DFT results

At the r2SCAN meta-GGA level, Y substituting for La (next to 10 Mg and 3 Pd) in Mg₄La₂PtPd (Amm2) (1 out of 6) shows a density of states within about 0.4 eV of the Fermi level of 0.534 states/eV per atom.
At the PET-OMAD-S (machine-learned potential) level, Ta₃TiV₆Cu₂ (R3m) shows a bulk modulus of 172 GPa.
At the r2SCAN meta-GGA level, the (110) face of TiTa₂ (I4/mmm) (9.3 Å thick) shows a density of states within about 0.2 eV of the Fermi level of 1.395 states/eV per atom.
According to DFT (PBEsol), Au substituting for Co (site 3 of 3) in RuCoAl₂ (P4mm) (1 out of 12) has a density of states within about 0.4 eV of the Fermi level of 0.579 states/eV per atom.
At the PET-MAD-S 1.6 (machine-learned potential) level, Ca₃SnSe₄ (Pm3̄m) shows a volume of 26.5 Å³/atom.
According to HSE06 hybrid DFT, the (100) face of Hf₅NbIn₂ (I4/mmm) (4.3 Å thick) has a calculated band gap of 0.00 eV.
At the DFT (PBEsol) level, the (112̄0) face of Ta₂Nb₂CN₃ (P3̄m1) (6.1 Å thick) shows a calculated band gap of 0.00 eV.
At the DFT (PBEsol) level, the (112̄0) face of ilmenite-type ZnSnO₃ (R3̄) (10.6 Å thick) (remark: doubtful: the cell isn't fully relaxed) shows a calculated band gap of 1.37 eV. As measured, bulk ZnSnO3 (R-3) has a band gap of 3.7 eV (powder, optical absorption).
According to DFT-LDA, MgHg₅SeTe₅ (Cm) (remark: doubtful: it includes the strain energy of another functional's geometry) has a formation energy of -0.26 eV/atom.
At the r2SCAN meta-GGA level, RbKCdSn (Amm2) (remark: doubtful: the gap is so narrow that the bands may be inverted) shows an electron effective mass of 0.57 m_e.
According to MACE-MPA-0 (machine-learned potential), SrMgZn2 (R-3m) (remark: without LO-TO splitting) has a highest zone-center phonon of 241 cm-1.
At the HSE06 hybrid DFT level, Zr₃Hf₃GeSi₂ (P6̄2m) shows a density of states within about 0.4 eV of the Fermi level of 0.395 states/eV per atom.
At the HSE06 hybrid DFT level, YSc₂Hf₃Ir₆ (Immm) shows a formation energy of -1.07 eV/atom.
At the r2SCAN meta-GGA level, a neutral In-on-Zr antisite in ZrAg2In (P4mm) (32-atom cell, from the pure elements) shows a formation energy of 0.04 eV.
At the HSE06 hybrid DFT level, the (001) face of Ag₂S (P2₁2₁2₁) (10.6 Å thick) shows a calculated band gap of 0.87 eV. In the lab, bulk Ag2S (P21/c) shows a band gap of 1.0 eV (diffuse reflectance spectroscopy).
At the DFT (PBEsol) level, a neutral C vacancy defect in Zr₂AuC (P2₁/m) (32-atom supercell, elemental reference states) shows a formation energy of 2.37 eV.